DFT results

Within PET-MAD-S 1.6 (machine-learned potential), hexagonal-diamond Ge (P6$_3$/mmc) (+3.6% shear strain between [11-20] and [0001]) (remark: without LO-TO splitting) is found to have a top optical phonon of 290 cm-1. Measurements on unstrained Ge (4-layer polytype, P63/mmc) find a highest zone-centre phonon of 299 cm⁻¹ (powder, Raman).